PW91 run on TiCrCo4 (F-43m), (001) plane strained biaxially by -2.25% finished: calculated band gap = 0.00 eV
HSE06 run on ordered Cd0.5Zn0.5Se (P3m1) finished: calculated band gap = 1.82 eV [experimental value: Cd0.5Zn0.5Se (alloy, F-43m): band gap = 2.1 eV (experimental value quoted from Adachi's 2009 compilation)]
HSE06@PBE run on natrite (Na2CO3), +3.6% biaxial (100) strain at constant perpendicular cell length finished: calculated band gap = 5.34 eV
r²SCAN+rVV10 run on ordered W0.25Mo0.75S2 (P-6m2), (0001) plane strained biaxially by -1% finished: calculated band gap = 0.89 eV
HSE06 run on AgGaSSe (C2), C2 order finished: calculated band gap = 1.57 eV [experimental value: AgGaSSe (alloy, I-42d): band gap = 2.33 eV (nanostructure, UV-vis absorption edge extrapolation)]
HSE06@PBE run on wurtzite GaN, under 4 GPa finished: calculated band gap = 3.37 eV [experimental value: GaN (P63mc) at ambient pressure: band gap = 3.39 eV (300 K)]
r²SCAN run on Sn2GeC7 (Imm2) finished: calculated band gap = 0.00 eV
SCAN run on Hf4CN3 (I4/mmm) finished: calculated band gap = 0.00 eV